Computed values

PET-OMat (a learned potential that was trained on PBE), at its own relaxed structure and not DFT's predicts that MgZn2-type ScFe2 has a ΔE_f of -0.25 eV per atom.
PBEsol gives CdCl2 [R-3m] (remark: the highest of several in any direction) a longitudinal optical phonon frequency at the Γ point of 231 cm-1.
PBE0 gives K4Nb6O17 [Pna2_1] a calculated smallest direct band-gap energy E_g,dir of 5.15 eV. Experimentally, it has a band gap of 3.4 eV (layered structure).
DD-r2SCANH with spin-orbit coupling predicts that RbPb2Cl5 [P21/c] (on the r2SCAN+rVV10 structure) has a calculated energy gap of 4.99 eV. Experimentally, it has a band gap of 4.83 eV (monoclinic).
rVV10 gives spinel CdCr2Se4 [Fd-3m] a net magnetic moment μ of 0.86 μB per atom. As measured, CdCr2Se4 (Fd-3m) has a saturation moment per atom of 0.849 μB (spinel, single crystal, 4.2 K, flux grown).
HSE06 gives scheelite-type KIO4 a calculated smallest direct band-gap energy E_g,dir of 4.61 eV.
PBE0 gives Bi2Fe4O9 [Pbam] an average volume per atom of 13.7 Å³/atom. When it is measured, the volume is 13.34 Å³/atom (diffraction).
PBE+D3 gives Cs2HgSn3Se8 [P2_12_12_1] a ΔE_f of -0.59 eV per atom.
r2SCAN-L predicts that stibnite Sb2S3 has an average volume per atom of 26.0 Å³/atom. In the lab, Sb2S3 (Pnma) shows a volume of 24.22 Å³/atom (128 K, diffraction).
HSE06+D3 predicts that LaVO4 [P21/c] has an average volume per atom of 13.5 Å³/atom. Experimentally, it has a volume of 13.91 Å³/atom (diffraction).
PBE0 gives PtSe2 [P-3m1] (remark: it relaxed far from the starting structure) an average volume per atom of 26.1 Å³/atom. Measurements on it find a volume of 20.18 Å³/atom (diffraction).
optB88-vdW gives FeSi-type PdGa an average volume per atom of 15.3 Å³/atom. As measured, it has a volume of 14.68 Å³/atom (295 K, diffraction).
HSEsol predicts that LiNbO3-type LiTaO3 has a unit-cell parameter a of 5.102 Å and a c-axis lattice parameter of 13.692 Å. Experimentally, it has a = 5.154, c = 13.783 Å (single crystal).
LAK gives K2Ce(PO4)2 [I4_1/amd] a ΔE_f of -2.81 eV per atom.
revPBE gives C15 HfV2 [Fd-3m] a unit-cell parameter a of 7.365 Å. In experiments on it, a = 7.387 Å (diffraction).
AM05 gives EuSe2 [I4/mcm] an average volume per atom of 24.6 Å³/atom.
r2SCAN+rVV10, corrected for spin-orbit coupling predicts that ZrI3 [Pmmn] has a calculated smallest direct band-gap energy E_g,dir of 0.41 eV.
HSE06 predicts that CaGa2O4 [Pna2_1] has a calculated energy gap of 4.86 eV.
LAK predicts that Rh2VSn [I4/mmm] has a spin contribution to the V magnetic moment of 1.93 μB.
RPBE predicts that rock-salt LaTe has a bulk modulus B of 50 GPa. When it is measured, the bulk modulus is 60.6 GPa.
rVV10 predicts that zircon-type YPO4 has a calculated smallest direct band-gap energy E_g,dir of 5.69 eV. As measured, it has an optical gap of 8.55 eV (powder, 7 K, exciton peak in VUV luminescence excitation spectrum).
HSE06 with spin-orbit coupling gives pyrochlore Y2Ti2O7 [Fd-3m] (geometry optimized with r2SCAN) a calculated smallest direct band-gap energy E_g,dir of 4.50 eV.
revPBE predicts that AuIn2 [Fm-3m] has a second-order elastic constant C33 of 69.0 GPa, a second-order elastic constant C44 of 18.1 GPa and a second-order elastic constant C66 of 18.1 GPa.
PBE0 predicts that skutterudite CoAs3 has a unit-cell parameter a of 8.166 Å. When it is measured, a = 8.206 Å (skutterudite, 298 K).